First-principles data

PET-OMat-S (machine-learned potential) gives tetragonal scheelite LuNbO₄ a lowest optical phonon at the zone centre (negative if imaginary) of 102.2 cm⁻¹. PET-OMat-S (machine-learned potential) gives CeAu4ZnGa (P42/mmc) a volume of 19.8 Å³/atom. r2SCAN meta-GGA predicts that La₂TiZnTa₂O₂ (P4̄m2) has a density of 7.645 g/cm³, a mean distance to the nearest neighbour of 2.526 Å, a lattice constant a of 3.836 Å, a lattice constant c of 11.58 Å and a mean distance from the Ta site to its 4 nearest neighbours of 2.726 Å. B3LYP gives Na₂AgTlF₆ (R3) (under biaxial strain of -3% in the (112̄0) plane) a computed smallest direct gap of 3.074 eV. DFT (PBEsol) predicts that MnCo2Mg3 (P4/mmm) (on the lattice of MnCo2Tl3) has a net moment of 1.04 μB/atom. r2SCAN meta-GGA gives HfTiNbGa (P4mm) (using the HfTiNbSn cell parameters) an elastic constant C13 of 69.07 GPa, an elastic constant C33 of 133.2 GPa, an elastic constant C44 of 52.64 GPa, a Poisson's ratio (Hill average) of 0.323, a longitudinal speed of sound in a polycrystal of 4.024 km/s and a transverse speed of sound in a polycrystal of 2.059 km/s. r2SCAN+D3(BJ) predicts that TaOBr₃ (Aem2) has an energy of formation of -1.75 eV/atom. HSE06 hybrid DFT gives Hf3Pd2Al3 (P-62m) a volume of 18.3 Å³/atom. HSE06 hybrid DFT gives BaInAlF6 (P312) a computed band gap of 4.98 eV. HSE12s predicts that ordered Ga₀.₅In₀.₅As (Pmc2₁) has a volume of 25.5 Å³/atom. r2SCAN meta-GGA gives K₂Fe₂AlGaH₁₂ (C2) (+3% biaxial (001) strain at constant perpendicular cell length) an energy relative to the unstrained cell of 5.656 meV/atom and a mean in-plane stress, positive in tension of 3.016 GPa. SOGGA11 gives Fe₂BiO (I4₁/amd) a density of states within about 0.2 eV of the Fermi level of 1.137 states/eV per atom and a largest spin moment on one atom of 2.246 μB. r2SCAN+D3(BJ) predicts that C₈O₄S₂ (Pca2₁) has a volume of 14.1 Å³/atom. As measured, it has a volume of 14.67 Å³/atom (diffraction). r2SCAN+rVV10 gives Fe6AlSi (R-3m) a density of states within about 0.2 eV of the Fermi level of 0.849 states/eV per atom, a spin polarisation near the Fermi level of -54.95 % and a largest spin moment on one atom of 2.578 μB. rMS-RPBEl predicts that CoPtCu₆ (P6̄m2) has a net moment of 0.22 μB/atom. r2SCAN meta-GGA gives YRh2Si2 (I4/mmm) a volume of 16.3 Å³/atom.